| Compound | Symmetry | System | Method | Result | lab value |
|---|---|---|---|---|---|
| Bi2Te3-type diindium tritelluride | R-3m | - | r2SCAN+D3(BJ) | a 4.268 Å; lattice constant c 29.34 Å; density 6.593 g cm⁻³; average distance from each atom to its closest neighbor 2.931 Å; shortest In nearest-neighbour distance 2.878 Å; largest In–ligand distance in the first coordination shell 3.144 Å | a = 4.27, c = 29.65 Å (tetradymite type, high-pressure phase); In2Te3 (fcc, F-43m): density 5.78 g/cm³ |
| Cu₄Zn₂SiGeSe₆Te₂ | Pm | - | hybrid DFT (HSE06) | a 6.970 Å; lattice constant b 7.988 Å; lattice constant c 7.036 Å; density 5.463 g cm⁻³; average distance from each atom to its closest neighbor 2.411 Å; conventional unit-cell parameter β 109.5 degrees | - |
| BaSrHfS₄ | Cmmm | +0.5% biaxial strain in the (001) plane | hybrid DFT (HSE06) | a 7.001 Å; lattice constant b 15.48 Å; lattice constant c 6.938 Å; density 4.697 g cm⁻³; average distance from each atom to its closest neighbor 2.639 Å; shortest S nearest-neighbour distance 2.461 Å | - |
| Ba2SbSnAs | P21/m | - | DFT (r2SCAN) | a 7.617 Å; lattice constant b 4.662 Å; lattice constant c 11.61 Å; density 5.003 g cm⁻³; average distance from each atom to its closest neighbor 2.938 Å; conventional unit-cell parameter β 108.2 degrees | - |
| MnFe₅Pd₂ | Pmmm | - | DFT (r2SCAN) | a 4.135 Å; lattice constant b 4.191 Å; lattice constant c 6.108 Å; density 8.582 g cm⁻³; average distance from each atom to its closest neighbor 2.549 Å | - |
| BaOsF₆ | R-3m | at 5 GPa | hybrid DFT (HSE06) | a 7.383 Å; lattice constant c 7.101 Å; density 6.562 g cm⁻³; average distance from each atom to its closest neighbor 2.029 Å; shortest Ba nearest-neighbour distance 2.723 Å; largest Ba–ligand distance in the first coordination shell 2.841 Å | - |
| H₃PS₄ | Cm | - | r2SCAN+D3(BJ) | a 6.737 Å; lattice constant c 5.229 Å; density 1.695 g cm⁻³; average distance from each atom to its closest neighbor 1.510 Å; conventional unit-cell parameter β 118.2 degrees | - |
| HgCoC₄N₄Se₄ | I-4 | -1.6% biaxial strain in the (001) plane | hybrid DFT (HSE06) | a 11.15 Å; lattice constant c 5.490 Å; density 3.303 g cm⁻³; average distance from each atom to its closest neighbor 1.506 Å; shortest C nearest-neighbour distance 1.157 Å; largest C–ligand distance in the first coordination shell 1.157 Å | unstrained HgCoC4N4Se4 (I-4): a = 11.281, c = 4.621 Å (213 K, diffraction) |
| PbMgSe₂ | C2/m | - | DFT (r2SCAN) | a 13.63 Å; lattice constant b 4.106 Å; lattice constant c 7.296 Å; density 6.448 g cm⁻³; average distance from each atom to its closest neighbor 2.847 Å | - |
| LaTeSe₂O | P4/nmm | - | DFT (r2SCAN) | a 4.151 Å; lattice constant c 13.88 Å; density 6.116 g cm⁻³; average distance from each atom to its closest neighbor 2.570 Å; shortest Se nearest-neighbour distance 2.552 Å; largest Se–ligand distance in the first coordination shell 3.222 Å | - |
| C3H12GaN | R3m | - | HSE06+D3 | a 9.110 Å; lattice constant c 6.630 Å; density 1.379 g cm⁻³; average distance from each atom to its closest neighbor 1.225 Å; shortest H nearest-neighbour distance 1.090 Å; largest H–ligand distance in the first coordination shell 1.566 Å | a = 9.297, c = 6.665 Å (150 K, diffraction) |
| Ba₂PbTe₃ | P-3m1 | -2% biaxial strain in the (0001) plane | hybrid DFT (HSE06) | a 4.763 Å; lattice constant c 12.13 Å; density 6.025 g cm⁻³; average distance from each atom to its closest neighbor 3.387 Å; shortest Te nearest-neighbour distance 3.305 Å; largest Te–ligand distance in the first coordination shell 3.470 Å | - |